Ru2CaAs2 (No. 139) was studied in r2SCAN, where its energy of the lowest-lying plasmon equals 18.54 eV and its hyperbolic bandwidth equals 0.00 eV.

Within r2SCAN+rVV10, GaSr2 (No. 139) is found to have a strontium 4d density of states at the Fermi energy per eV per strontium atom of 0.33, a gallium 4s density of states at the Fermi energy per eV per gallium atom of 0.031 and a gallium 4p density of states at the Fermi energy per eV per gallium atom of 0.42.

Within r2SCAN+rVV10 with HSE06 band edges, Fd-3m ScNi2(110) on Cmc21 Sr2Nb2O7(010) (remark: this method failed a lab check: a barrier's change between two metals on one substrate) is found to have an n-type Schottky barrier of 0.07 eV.

Within HSE06 with spin–orbit coupling, ZrCuSiAs (P4/nmm) is found to have an intrinsic Saa(300 K) of -6 uV/K, an intrinsic Saa(600 K) of -13 uV/K and a Seebeck tensor component Scc at 600 K without doping of -2 uV/K.

AlInP2 (001) [zincblende (100)]/ZnGeAs2 (100), coincidence cell 3 was studied in r2SCAN+rVV10 with dielectric-dependent hybrid r2SCAN band edges (remark: not checked against measurements), where its VBO (film − the substrate) equals -0.82 eV and its CBO (film − the substrate) equals 0.57 eV.

C18H14AuCl2PS (No. 2) was studied in r2SCAN+rVV10, where its Vzz at the Au nucleus equals 22.1 ×10²¹ V/m², its EFG asymmetry parameter η at the Au site equals 0.58, its Au quadrupolar coupling constant CQ (absolute value) equals 292 MHz and its maximum gold nuclear quadrupole resonance (NQR) frequency equals 154 MHz.

AuRh2Si (No. 123) was studied in r2SCAN, where its Vzz at the Au nucleus equals 9.12 ×10²¹ V/m², its EFG asymmetry parameter η at the Au site equals 0.00, its Au quadrupolar coupling constant CQ (absolute value) equals 121 MHz and its maximum gold nuclear quadrupole resonance (NQR) frequency equals 60.3 MHz.

Fe5TiZr4 (No. 123) was studied in r2SCAN with spin–orbit coupling, where its magnetocrystalline anisotropy constant equals -0.11 MJ/m³ and its magnetocrystalline energy equals -0.022 meV per magnetic atom.

Within r2SCAN, AuMn2Ti3 (No. 123) is found to have a Vzz at the Au nucleus of -16.2 ×10²¹ V/m² and an EFG asymmetry parameter η at the Au site of 0.00.

Within r2SCAN with HSE06 band edges, Si on Ga's site in MgGaF5 (C2221) (in the growth that favours it most) (remark: further charges may be stable) is found to have an energy of defect formation with the Fermi level at the gap centre of -0.59 eV.

IrPd3B2 (C2/m) was studied in r2SCAN, where its Vzz at the Ir nucleus equals -24.0 ×10²¹ V/m², its EFG asymmetry parameter η at the Ir site equals 0.44, its Ir quadrupolar coupling constant CQ (absolute value) equals 474 MHz and its maximum iridium nuclear quadrupole resonance (NQR) frequency equals 245 MHz.

InRb6S4 (No. 186) was studied in r2SCAN+rVV10, where its V/N equals 34 A^3/atom.

Within r2SCAN with spin–orbit coupling, NiCoTiGe (No. 119) is found to have a magnetocrystalline anisotropy constant of 0.31 MJ/m³, a magnetocrystalline energy of 0.094 meV per magnetic atom, a μ₀H_a of 2.6 T, a magnetic hardness parameter κ of 2.08 and an upper limit of the energy product of 18 kJ/m³.

Within r2SCAN with spin–orbit coupling, p-type conduction in W2SeS3 (No. 187) (remark: The undoped crystal's own electrons and holes change the coefficient by 10 μV/K or more up to 10¹⁸ per cm³ at 900 K, and the second set's often at heavier doping and lower temperature too. Those values hang on the gap, and on giving electrons and holes the same relaxation time. r2SCAN usually makes a gap too narrow. HSE06 gives these bands a gap of 1.14 eV) is found to have a peak relaxation-time-normalized power factor at room temperature with S at least 100 μV K⁻¹ in absolute value of 2.2 ×10¹⁰ W/(m K² s), a peak relaxation-time-normalized power factor at 600 K with S at least 100 μV K⁻¹ in absolute value of 7.6 ×10¹⁰ W/(m K² s) and a peak relaxation-time-normalized power factor at 900 K with S at least 100 μV K⁻¹ in absolute value of 16 ×10¹⁰ W/(m K² s).

As measured, CuI (F-43m) has a band gap of 2.95 eV. γ-CuI (F-43m) (on the r2SCAN+rVV10 structure) was studied in G0W0@r2SCAN, where its calculated band-gap energy equals 3.0 eV.

Within r2SCAN, Pt2PdMg3Y3 (No. 189) is found to have a Vzz at the Pt nucleus of 18.1 ×10²¹ V/m² and an EFG asymmetry parameter η at the Pt site of 0.00.

F at the O position in trilithium niobate (No. 13) (Wyckoff position 4g (0.26, 0.14, 0.02), chemical potential limit giving the lowest defect formation energy) was studied in r2SCAN with HSE06 band edges, where its energy of defect formation with the Fermi level at the gap centre equals -0.48 eV.

Within r2SCAN, Sn3Pd4MgSr2 (No. 115) is found to have an elastic stiffness C44 of 6.9 GPa.

Within r2SCAN with HSE06 band edges, Ti on Bi's site in Bi2Ti4O11 (C2/c) (remark: further charges may be stable) is found to have a (+1/0) level's depth below the conduction band minimum of 0.58 eV.

Pd2EuLiAs2 (No. 164) was studied in r2SCAN+U, where its paramagnetic Curie temperature θp equals -36 K.

Within r2SCAN, a neutral Mo vacancy in MoCoB (Pnma) (Mo-rich) (remark: ends as Co on Mo's site beside a vacancy of Co) is found to have a defect formation energy of 3.6 eV.

Ag6CaF12 (No. 2) was studied in r2SCAN, where its shortest Ag–F bond length equals 2.07 Å and its shortest Ca–F bond length equals 2.20 Å.

Ga (111)/TaN (11-20) [P-62m] was studied in r2SCAN+rVV10, where its ΔΦ (film relative to the substrate) equals -0.80 eV.

Within r2SCAN, Zn3Cu2Pt (No. 164) is found to have a Vzz at the Pt nucleus of -2.59 ×10²¹ V/m² and an EFG asymmetry parameter η at the Pt site of 0.00.